Simulation summary

formula & symmetry & case & theory & result & experiment \\
\hline
diamond cubic Si & Fd-3m & - & AFQMC & volume 20.1 Å³ per atom & volume 20.02 Å³/atom (diffraction) \\
ordered CdSe$_{0.75}$S$_{0.25}$ & Amm2 & - & r2SCAN & highest zone-centre vibration of the computed cell 267.2 cm⁻¹; energy of mixing from CdS and CdSe in the P42/mnm structure 4.281 meV/atom & - \\
stannite Ag2ZnSiSe4 & I-42m & - & r2SCAN+D3(BJ)-ATM & computed band gap 0.87 eV & - \\
Mo2RhCo & Pmmm & +3.6% uniaxial strain along [001] & PET-MAD-S 1.6 (machine-learned potential) & volume 13.9 Å³ per atom & - \\